Calculated properties

monoclinic LaNd3Ga4O12 (Pm) by r²SCAN (remark: 4f moments left out) -> magnetic moment 0.00 μ_B/atom
alpha′-FeCo(210) by r²SCAN -> γ_surf 2.92 J/m2
beta-Al2TiO5 by GW (G0W0@r2SCAN) -> calculated bandgap 5.73 eV
cubic K3SbS3 (P213) by r2SCAN, of the electrons alone, at long wavelengths -> birefringence Δn 0.000, optical refractive index 1.923
orthorhombic Zn2VN3 (Cmc21) by r²SCAN -> ρ 5.40 g/cm^3, formation energy with respect to competing phases -125 meV per atom, cohesive energy Ec 4.26 eV atom⁻¹
MgCu2 (Fd-3m) by r2SCAN+rVV10 -> ρ 6.03 g/cm^3, formation energy with respect to competing phases -51 meV per atom, cohesive energy Ec 3.47 eV atom⁻¹, Fermi-level density of states 0.39 per eV per atom; vs expt.: density 5.76 g/cm³ (single crystal, 298 K)
PbTaSe2 (P-6m2) by r2SCAN+rVV10 -> atomic volume 22.9 A^3/atom; vs expt.: volume 23.96 Å³/atom (diffraction)
tetragonal LaCu2Ga2 (I4/mmm), pair: Cu Ga by a learned potential, in random cells that it relaxed and DFT didn't -> chemical ordering energy from an ML potential on its own optimized structures, without DFT reoptimization 53 meV per atom
tetragonal CaPbTe2 (P4/mmm) by MPB, on r2SCAN+rVV10 with the gap of HSE06 (remark: the shortest wavelength that was tried) -> shortest wavelength with anomalous dispersion in a waveguide 989 nm
triclinic Ce3CoC4 (P-1) by r²SCAN (remark: the magnetic order is undecided) -> magnetic moment 0.00 μ_B/atom
β-MoSi2 by G0W0 with spin-orbit coupling -> calculated bandgap 0.21 eV
pseudobrookite-type Ga2TiO5(001) by r2SCAN+rVV10 -> γ_surf 1.30 J/m2
MnP-type CrP by GGA-PBEsol -> magnetic moment 0.00 μ_B/atom
monoclinic Ag2HgSiSe2S2 (C2) by DD-r2SCANH with spin-orbit coupling -> energy by which the lowest direct gap exceeds the band gap with the DD-r2SCANH functional 0.13 eV
AgMg2GaTe4 (I-42m) by r²SCAN -> ρ 4.74 g/cm^3, formation energy with respect to competing phases 14 meV per atom, cohesive energy Ec 2.96 eV atom⁻¹
tetragonal AgInSnSe4 (I-4) by r²SCAN -> clamped-ion dielectric permittivity ε(∞) 7.87
LaAu2Zn3 (P6/mmm), (10-11) surface by r²SCAN -> work function 4.11 eV
cubic BaZrO3, gap: HSE06, wavelength: 589, thickness: 500 by r²SCAN -> calculated Kane energy EP of the lowest direct interband transition 0.78 eV
Mg2CdZnO4 (Pmn21) by r²SCAN -> formation energy per atom -2.13 eV atom⁻¹
ZnAlSbTe (Pmm2) by HSE -> calculated direct band gap 1.52 eV
Sr5Sn3 (I4/mcm) by GGA-PBEsol -> bulk modulus 28 GPa
monoclinic MnCo2Ni8 (C2/m) by r²SCAN -> ρ 8.97 g/cm^3, formation energy with respect to competing phases 24 meV per atom, cohesive energy Ec 4.60 eV atom⁻¹, Fermi-level density of states 0.78 per eV per atom
rhombohedral GaZr4Se8 (R-3m) by r2SCAN+rVV10 -> shear modulus G 27 GPa, Young modulus 62 GPa
trigonal Mg2SCl2 (P-3m1) by r²SCAN -> ρ 2.39 g/cm^3, formation energy with respect to competing phases 2 meV per atom, cohesive energy Ec 3.76 eV atom⁻¹